Calculated properties

According to DFT-LDA, 1T-ZrS2 in P-3m1 (remark: without LO-TO splitting) has an ω_max(Γ) of 326 cm^-1. In the lab, it shows a highest zone-centre phonon of 332.7 cm⁻¹ (1T trigonal (phase I), powder, Raman scattering).
At the SCAN level, CsCl-type cesium bromide in Pm3̄m shows an incompressibility of 16 GPa. Experiment gives it a bulk modulus of 15.93 GPa (CsCl structure, 298 K, from single-crystal elastic constants).
At the GGA-PBE level, Heusler Cu₂NiSn shows a formation enthalpy of 0.0 eV/atom. As measured, Cu2NiSn (alloy, Fm-3m) has a formation enthalpy of -56.39 kJ/mol (298 K, tin solution drop calorimetry).
At the BLYP level, γ-copper(I) iodide shows a C33 of 41.4 GPa, a C44 of 19.9 GPa and a C66 of 19.9 GPa. In the lab, CuI (F-43m) shows a C44 of 18.2 GPa (sphalerite).
At the revPBE, Reuss's bound, as under hydrostatic pressure level, dicalcium nitride in R3̄m shows an incompressibility of 30 GPa. Measurements on it find a bulk modulus of 48.9 GPa (powder, synchrotron XRD in a diamond anvil cell without pressure medium).
According to r²SCANh, orthorhombic zinc silicon nitride in Pna2₁ (structure relaxed at the r²SCAN level) has a computed band gap of 4.7 eV.
At the B3LYP level, barium gadolinium niobate in I4/m shows a formation enthalpy of -3.3 eV/atom.
According to vdW-DF3-opt2, B11 ZrAg in P4/nmm has a formation enthalpy of -0.2 eV/atom.
According to r²SCAN, C15 CsBi₂ has a formation enthalpy of -0.4 eV/atom.
According to GGA-PBE, L12 YPt3 in Pm-3m has a formation enthalpy of -1.0 eV/atom. In experiments on YPt3 (Pm-3m), the formation enthalpy is -0.9007 eV/atom (direct synthesis calorimetry).
According to LAK, cubic CsSnCl3 in Pm-3m (on the r2SCAN+rVV10 structure) has a computed band gap of 1.1 eV. Experimentally, it has a band gap of 2.83 eV (cubic perovskite, powder, 300 K, UV-visible diffuse reflectance).
At the CAM-B3LYP level, Sr2(VO)3(SeO3)5 in Pnma (on the r2SCAN+U structure) shows a computed band gap of 7.5 eV.
At the HSEsol level, LaVI₅O₁₆ in P2₁/c shows a V/N of 15 Å³/atom. Experimentally, it has a volume of 15.52 Å³/atom (293 K, diffraction).
According to r²SCAN, ThSi2-type barium digermanide in I4₁/amd has a unit-cell parameter a of 4.801 angstrom and a length of lattice vector c of 14.694 angstrom. As measured, it has a = 4.769, c = 14.737 Å (diffraction).
According to r²SCAN+rVV10, trirutile zinc tantalate has a static dielectric constant ε0 of 37. Experiment gives ZnTa2O6 (Pbcn) a static permittivity of 37.6 (ceramic, microwave frequency).
According to vdW-DF2, CsBi₃Se₅ in Pnma has a V/N of 36 Å³/atom. As measured, CsBi3Se5 (Pnma) has a volume of 32.86 Å³/atom (293 K, diffraction).